formula; space group; case; functional; result; experimental value
NaSrHO; P4/nmm; -; DFT-r2SCAN; formation energy -1.60 eV/atom; -
KSc24Te27; P-62m; -; r2SCAN+rVV10; formation energy -1.37 eV/atom; -
InHf4S8; F-43m; -; DFT-r2SCAN; bulk modulus 41 GPa; -
double perovskite Ba2CoWO6; -; -; r2SCAN+U; "shear modulus 68 GPa; Young's modulus 175 GPa"; -
Tl31Bi(P2O7)8; P1; -; DFT-r2SCAN; "density 7.36 g/cm³; energy above competing phases 29 meV/atom; cohesive energy 4.46 eV/atom"; -
LiNb2S4; R-3m; -; optB86b-vdW; volume 17.3 Å³/atom; -
rock-salt BaS; Fm-3m; -; r2SCAN+rVV10; computed band gap 2.51 eV; band gap = 3.88 eV
Pt5InSi(111) slab; P4/mmm; -; DFT-r2SCAN; work function 4.94 eV; -
CsVO2Cl2; Pnma; -; r2SCAN+rVV10; "shear modulus 6 GPa; Young's modulus 17 GPa"; -
LaPtAuSn2(110) slab; P21/m; -; DFT-r2SCAN; work function 3.89 eV; -
ThOs2P2(100) slab; Pnma; -; DFT-r2SCAN; surface energy 1.55 J/m2; -
Mo2Os3Si; P63/mmc; -; DFT (LDA); magnetic moment 0.00 μB/atom; -
Ba3CaBe4(CN2)2N4; P4/nbm; site: Ba2; an estimate of Ce³⁺'s light (PBEsol ΔSCF and a learned potential's force constants, scaled to measurement); estimated energy of Ce³⁺'s 5d-4f emission 2.39 eV; -
TaSi4N7(100) slab; F-43m; -; DFT-r2SCAN; surface energy 1.91 J/m2; -
MgAl4As4Te(010) slab; Pmn21; -; r2SCAN+rVV10; ionization potential 5.03 eV; -
HfTi2Ru2Ir; P-3m1; -; DFT-r2SCAN; volume 15.4 Å³/atom; -
K3Cu3W2S7; P21; -; DFT-r2SCAN; magnetic moment 0.00 μB/atom; -
Bi7Cu11Sb5S23; Pm; -; DFT-r2SCAN; formation energy -0.31 eV/atom; -
Ba7Bi4Al4O7; P-31c; -; DFT-r2SCAN; "density 5.40 g/cm³; cohesive energy 4.92 eV/atom"; -
LiMoO3(111) slab; P-1; against: TiO2; band alignment in G0W0 (on r2SCAN's bands); "ionisation energy by G0W0 5.51 eV; electron affinity by G0W0 3.04 eV; barrier for electrons from rutile TiO2 by G0W0 at the most stable face 1.75 eV; barrier for holes from rutile TiO2 by G0W0 -2.66 eV; limiting barrier from rutile TiO2 by G0W0 -2.66 eV"; -
chalcopyrite CdSiP2; -; -; G0W0@r2SCAN (with r2SCAN's spin-orbit coupling added); "computed least direct gap by G0W0 with spin-orbit coupling 2.12 eV; computed excess of the least direct gap over the band gap by G0W0 with spin-orbit coupling 0.00 eV"; -
Ba4Zn2O; I4/mmm; -; DFT-r2SCAN; "largest atomic moment 0.29 μB; magnetisation 0.00 T; size of the spin polarisation at Fermi level 0.00 %; lead of parallel spins over the best other order -46 meV per magnetic atom"; -
ThOF2; P-3c1; -; r2SCAN+rVV10; magnetic moment 0.00 μB/atom; -
ZnZr2N3; R3m; -; DFT-r2SCAN; "shear modulus 99 GPa; Young's modulus 257 GPa"; -